First-principles data

We ran optB86b-vdW on fluorite-type PtGa2 (space group Fm-3m, cubic) and found that its formation energy from the elements is -0.6 eV per atom.
We ran rigid-ion Morse (force field) on ZrTiO4 (space group I-4m2, tetragonal) (-3% uniaxial deformation along [001]) and found that its mean atomic volume is 13 Å³/atom.
We ran mBJ on SrPbZr2O6 (space group I-42m, tetragonal) (under biaxial strain of +3% in the (001) plane) (remark: doubtful) and found that its reciprocal of the direction-averaged inverse hole effective mass is 1.808 m₀.
When LaScSi2O7 (space group C2, monoclinic) (under biaxial strain of +0.8% in the (010) plane) is calculated with PBE, the electron band mass is 2.54 m₀.
When α-WSi2 (-2.4% uniaxial deformation along [001]) is calculated with PBE, the mean transverse strain ε_trans is 0.434 %.
We ran PBE on rutile HfO2 (space group P4_2/mnm, tetragonal) (under biaxial strain of -2% in the (001) plane) and found that its relative change in the (001) interplanar spacing is 1.333 %.
We ran PBEsol on FeNi2 (space group I4/mmm, tetragonal) and found that its density of states N(E) averaged over approximately EF ± 0.2 eV is 0.844 states/eV per atom, its mean Fermi velocity ⟨vF⟩ is 3.607 10⁵ m/s, its spin polarization ratio near the Fermi energy is -57.23 % and its max. atomic spin moment ms is 2.644 μB.
When TaSiC2 (space group P3m1) (P3m1 order with 38% unlike pairs) is calculated with PBE (remark: doubtful: it includes the strain energy of another functional's geometry), the ΔE relative to the P63mc configuration is -39.54 meV/atom.
When Pd2NiPtGe4 (space group Pm, monoclinic) (under biaxial strain of -1.6% in the (001) plane) is calculated with PBE, the density of states N(E) averaged over approximately EF ± 0.2 eV is 0.334 states/eV per atom.
When LuRu3B2 (space group P6/mmm) (+1.5% biaxial strain in the (0001) plane) is calculated with rSCAN, the density of states N(E) averaged over approximately EF ± 0.2 eV is 0.621 states/eV per atom.
We ran PBEsol on LuAgSe2 (space group P2_12_12_1, orthorhombic) and found that its formation energy from the elements is -1.1 eV per atom.
We ran r2SCAN on Ba2SrTi3O9 (space group Cmmm) (at 16 GPa) and found that its mean atomic volume is 12 Å³/atom.
We ran GW (G₀W₀@PBE) on h-BN (space group P6_3/mmc, hexagonal) (under biaxial strain of +2.4% in the (0001) plane) and found that its calculated bandgap energy is 4.8 eV. Measurements on unstrained BN (h-BN, P63/mmc) find a band gap of 6.1 eV.
When ScAlN2 (space group P4/mmm, tetragonal) (under biaxial strain of -1.2% in the (100) plane) is calculated with PBEsol, the strain energy Es is 5.096 meV/atom and the mean in-plane normal stress in the tension-positive convention is -6.743 GPa.
We ran PBEsol on Ag2TaNbO6 (space group R3, rhombohedral) and found that its electron band mass is 0.59 m₀.
We ran PBEsol on In2O3 (space group C2/m, monoclinic) (under biaxial strain of -1% in the (100) plane) and found that its mean atomic volume is 13 Å³/atom. Experimentally, unstrained In2O3 (R-3c) has a volume of 12.61 Å³/atom (diffraction).